First-principles data

ZrPdAg (I4mm); r2SCAN; energy of formation -0.48 eV/atom
VW₃S₇Te (P3m1, No. 156); LDA; net moment 0.04 μB/atom
niobium molybdenum telluride (NbMoTe₄) (Amm2, No. 38), -0.8% uniaxial strain along [100]; r2SCAN+rVV10; lattice constant a 3.627 Å; lattice constant b 13.94 Å; lattice constant c 6.267 Å; density 7.330 g/cm³; mean distance to the nearest neighbour 2.739 Å; shortest distance from Nb to its first shell of neighbours 2.776 Å
VPd5Te (P4/mmm), +1.5% uniaxial strain along [001], other dimensions held; HSE06; net moment 0.00 μB/atom
magnesium beryllium cadmium sulfide (Mg₂BeCd₃S₆) (P3m1, No. 156); r2SCAN; bulk modulus 63 GPa
SrHOCl (P6₃mc, No. 186); HSE06; density 3.094 g/cm³; mean distance to the nearest neighbour 1.816 Å; lattice constant a 4.161 Å; lattice constant c 10.03 Å; shortest distance from Sr to another atom 2.492 Å
Ca₄RhGa₃ intermetallic (Pmm2, No. 25); PET-MAD-S 1.6 (machine-learned potential); shear modulus (Hill average) 24.15 GPa; Young's modulus (Hill average) 60.06 GPa; Poisson's ratio (Hill average) 0.243; longitudinal speed of sound in a polycrystal 4.304 km/s; transverse speed of sound in a polycrystal 2.507 km/s; elastic Debye temperature 281.2 K
neptunium triiodide (NpI₃) (P6₃/m, No. 176); HSE06; mean electron mass 0.79 m_e
Al₂Ga₂BP₅ (R3m, No. 160), R3m order with 14% unlike pairs; HSE06; calculated band gap 1.66 eV
magnesium tantalum oxide (MgTa₅O₁₂) (C2, No. 5); HSE06 (remark: doubtful: a missing or small moment may come from starting with too little spin, or none); calculated band gap 0.00 eV
Fe₂Pd₃Ni₃ intermetallic (Pmmm, No. 47), -2% biaxial strain in the (001) plane; EAM (force field); energy relative to the unstrained cell 4.642 meV/atom; mean in-plane stress, positive in tension -3.123 GPa
yttrium orthoaluminate (YAlO₃) (R3̄c, No. 167); RPA@r2SCAN; energy of formation -3.68 eV/atom; vs expt.: YAlO3 (perovskite, Pnma): formation enthalpy -1813.4 kJ/mol (298 K)
NbMnFe intermetallic (Imma, No. 74), +2% uniaxial strain along [100]; PBEsol; volume 12.6 Å³/atom
W₄Cr₉ intermetallic (R3̄m, No. 166), -2.4% biaxial strain in the (0001) plane; r2SCAN; volume 12.5 Å³/atom
LiIrS2 (P-3m1); r2SCAN; hole mass (harmonic mean over directions) 0.774 m_e; shear modulus (Hill average) 46.46 GPa; Young's modulus (Hill average) 117.1 GPa; elastic constant C11 211.0 GPa; elastic constant C12 66.44 GPa
aluminum telluride (Al₂Te₃) (I4₁md, No. 109); r2SCAN; elastic Debye temperature 180.3 K
Sn3Cu2AgS8 (R-3m); PET-OMat-S (machine-learned potential) (remark: without LO-TO splitting); top optical phonon 337 cm-1
manganese tantalum selenide (MnTaSe₃) (P2₁/m, No. 11), at 2 GPa; HSE06; net moment 0.00 μB/atom
Si₂CGe (Cmm2, No. 35); MACE-MPA-0 (machine-learned potential); volume 15.3 Å³/atom
Fr₂TeCl₆ (Fm3̄m, No. 225), +0.8% biaxial strain in the (110) plane; PBEsol; volume 33.0 Å³/atom
InTa₃Bi₅ intermetallic (P6/mmm, No. 191), -2% biaxial strain in the (10-10) plane; r2SCAN; calculated band gap 0.00 eV
C₆H₂Br₂N₂O (P2₁2₁2₁, No. 19), at 4 GPa; HSE12s; calculated smallest direct gap 2.489 eV; hole mass (harmonic mean over directions) 5.644 m_e
diniobium carbide (Nb₂C) (P3̄m1, No. 164); r2SCAN; density 7.761 g/cm³; mean distance to the nearest neighbour 2.197 Å; lattice constant a 3.133 Å; lattice constant c 4.981 Å; mean distance from the Nb site to its 3 nearest neighbours 2.197 Å; vs expt.: density 7.85 g/cm³ (Mo2C type, x-ray), a = 3.128, c = 4.974 Å (Mo2C type, pseudohexagonal)
Ti₂Mo₂Ru intermetallic (I4/mmm, No. 139); WC; density of states within about 0.2 eV of the Fermi level 0.499 states/eV per atom
Ca3FeNb2O9 (P-3m1), at 12 GPa; PBEsol (remark: doubtful: the cells may be in different spin or electronic states, so their differences needn't come from the stated change); largest spin moment on one atom 0.000 μB
RbScSSe (R3m, No. 160), on the lattice of KScSSe; r2SCAN; bulk modulus 62 GPa
lead diselenide (PbSe₂) (Fm3̄m, No. 225); r2SCAN; energy of formation 0.10 eV/atom
C₇H₈O₂Te (P1̄, No. 2); HSE06+D3(BJ); calculated smallest direct gap 2.890 eV
Hf₃S₂Te₄ (P3m1, No. 156); r2SCAN+D3(BJ); lattice constant a 3.843 Å; lattice constant c 19.53 Å; density 7.380 g/cm³; mean distance to the nearest neighbour 2.726 Å
C6H12O2 (P-1); r2SCAN+D3(BJ); volume 8.2 Å³/atom; vs expt.: volume 8.85 Å³/atom (150 K, diffraction)
Sr3Ca3HfO8 (C2/m); PBEsol; mean electron mass 0.67 m_e
magnesium nickel nitride (MgNiN) (P4/mmm, No. 123); PBEsol (remark: doubtful: the average over energy may be far from the value at the Fermi level itself, and can even change the other way); density of states within about 0.2 eV of the Fermi level 0.653 states/eV per atom